Computed values

When Ga2SbS4 (I4/m) (+0.8% biaxial strain in the (001) plane) is calculated with DFT-PBEsol, the volume is 22.8 Å³ per atom.
We ran BEEF-vdW on Zn4InGaO7 (P63/mmc) (-2.4% biaxial strain in the (0001) plane) and found that its volume is 12.1 Å³ per atom.
We ran hybrid DFT (HSE06) on CsKTl₂O₂ (Cm) and found that its volume is 27.2 Å³ per atom.
We ran DFT-PBEsol on RuNiCuAl₃ (P4mm) and found that its volume is 12.6 Å³ per atom.
We ran HISS on MoNiCu (I4mm) and found that its volume is 12.3 Å³ per atom.
We ran hybrid DFT (HSE06) on Re₄S₄Te₃Se (R3m) (under biaxial strain of +1% in the (0001) plane) and found that its volume is 20.8 Å³ per atom.
When In5Ga2AsSb6 (R3m) is calculated with DFT-PBEsol, the volume is 31.9 Å³ per atom.
When BaSrIr₂Ge₆ (Amm2) is calculated with DFT (r2SCAN), the volume is 20.8 Å³ per atom.
We ran DFT (LDA) on CsN3 (P4/mmm) and found that its volume is 20.2 Å³ per atom.
We ran hybrid DFT (HSE06) on Fr₂Tl₂I₃Br (Pm) (-2% [001] uniaxial strain) and found that its volume is 51.0 Å³ per atom.
When Pt2Si (I4/mmm) (-1% uniaxial strain along [001]) is calculated with hybrid DFT (HSE06), the volume is 15.3 Å³ per atom. Experiment gives unstrained Pt2Si (I4/mmm) a volume of 15.49 Å³/atom (diffraction).
When ScInN₂ (P3m1) (at p = 12 GPa) is calculated with LAK, the volume is 13.6 Å³ per atom.
We ran DFT (r2SCAN) on Zr₂VCN₂ (Cm) and found that its volume is 11.5 Å³ per atom.
When ZrIn₃ (I4/mmm) (under biaxial strain of +1.2% in the (001) plane) is calculated with MS-PBEl, the volume is 22.7 Å³ per atom.
When HfPtZn (P6̄2m) is calculated with PET-OMat-S (machine-learned potential), the volume is 17.3 Å³ per atom.
When ScZrRhCu (F-43m) (at 6 GPa) is calculated with r2SCAN+D3(BJ)-ATM, the volume is 16.4 Å³ per atom.
We ran DFT (r2SCAN) on RuGa₂ (Fddd) and found that its volume is 14.0 Å³ per atom.
When Sr₂MgAlIn₂ (P1) is calculated with DFT (r2SCAN), the volume is 28.9 Å³ per atom.
We ran MACE-MPA-0 (machine-learned potential) on Gd2Rh6BC (Fm-3m) and found that its volume is 14.9 Å³ per atom.
When W₃VCN (Imm2) is calculated with hybrid DFT (HSE06), the volume is 11.6 Å³ per atom.
We ran DFT-PBEsol on Ba3La3AlGa2Si3 (C2) and found that its volume is 28.7 Å³ per atom.
When LuCuSi (P63mc) (+2% biaxial strain in the (0001) plane) is calculated with WC, the volume is 17.1 Å³ per atom. Experimentally, unstrained LuCuSi (P63/mmc) has a volume of 17.33 Å³/atom (diffraction).
We ran r2SCAN+rVV10 on YPd₅Sn (P4/mmm) and found that its volume is 17.7 Å³ per atom.
When Mg₂ScTaO₆ (R3) (under biaxial strain of +0.75% in the (0001) plane) is calculated with DFT (r2SCAN), the volume is 11.1 Å³ per atom.
We ran DFT-PBEsol on sphalerite (zinc sulfide) (under biaxial strain of -3% in the (111) plane) and found that its volume is 18.5 Å³ per atom. In the lab, unstrained ZnS (F-43m) shows a volume of 19.78 Å³/atom (diffraction).
When CoSnF₆ (R3̄) is calculated with PET-OMat-S (machine-learned potential), the volume is 14.5 Å³ per atom. In experiments on it, the volume is 13.65 Å³/atom (diffraction).
We ran DFT-PBEsol on MgBeZn₄Se₂Te₄ (Cm) and found that its volume is 25.6 Å³ per atom.
We ran DFT (r2SCAN) on Ag₂SbGaO₄ (P3̄m1) and found that its volume is 14.1 Å³ per atom.
When Sc2NbB6 (P6/mmm) is calculated with DFT (LDA), the volume is 9.2 Å³ per atom.
When CaMgSb (I4/mmm) is calculated with TM, the volume is 26.0 Å³ per atom.
We ran DFT (r2SCAN) on Ag₃VS₃Se (R3m) and found that its volume is 27.3 Å³ per atom.
We ran optB86b-vdW on HfZrC (Pmn2₁) and found that its volume is 16.6 Å³ per atom.